Formula, Symmetry, System, Theory, Remark, Result, measured
B1 CsI, -, -, PET-MAD-S 1.6 (machine-learned potential), without LO-TO splitting, highest Γ-point phonon frequency 62 1/cm, CsI (Pm-3m): highest zone-centre phonon = 63.71 cm⁻¹ (measured phonon dispersion)
Tl12NFBr8, "P4/m, No. 83", applied [001]–[100] shear of +4.5%, DFT (PBE), -, effective mass of electrons 0.37 m_e, -